Computed values

## beryllium tungstate [F-43m]
DD-r2SCANH with spin-orbit coupling results
calculated band gap: 8.9 eV

## Ba2SnO2S2 [I4/mmm]
HSE06 results
calculated band gap: 1.9 eV

## GaBCH<sub>3</sub>F<sub>3</sub> [P-3m1]
HSE06 results
calculated band gap: 6.0 eV

## O<sub>11</sub>V<sub>4</sub>Zn [C2/m]
HSE06 results
calculated band gap: 3.1 eV

## YMg(CN2)N [R3m]
DD-r2SCANH with spin-orbit coupling results
calculated band gap: 4.9 eV

## WO3 [P21/c]
DD-r2SCANH with spin-orbit coupling results
calculated band gap: 3.5 eV
measured: WO3 (monoclinic, P21/c): band gap 2.8 eV

## γ-tellurium dioxide [P2<sub>1</sub>2<sub>1</sub>2<sub>1</sub>]
HSE06 results
calculated band gap: 4.2 eV
measured: TeO2 (P41212): band gap 3.58 eV (powder, 295 K, diffuse reflectance)

## VMoTe2Cl6O3F7 [Pm]
HSE06 results
calculated band gap: 4.0 eV

## chalcopyrite-type zinc germanium phosphide, start: r²SCAN
GW (G0W0 from r2SCAN) results
calculated band gap: 2.0 eV
measured: band gap 2.2 eV

## sodium indate [R-3m]
HSE06 results
calculated band gap: 3.6 eV
measured: band gap 3.9 eV (rhombohedral delafossite, powder, diffuse reflectance spectroscopy)

## CaV2O6 [I4mm], start: HSE06
GW (G0W0 from HSE06) results
calculated band gap: 1.6 eV

## CsKI2 [P4/mmm]
HSE06 results
calculated band gap: 4.7 eV

## AsMo<sub>3</sub>Sb<sub>4</sub>Te<sub>2</sub> [I4/mmm]
DD-r2SCANH with spin-orbit coupling results
calculated band gap: 1.0 eV

## HTc<sub>2</sub>W [Immm]
vdW-DF-cx results
calculated band gap: 0.0 eV

## Zn2AlPN4 [Pmn21]
HSE06 results
calculated band gap: 4.2 eV

## AsCdSb [I2<sub>1</sub>2<sub>1</sub>2<sub>1</sub>]
HSE06 results
calculated band gap: 0.5 eV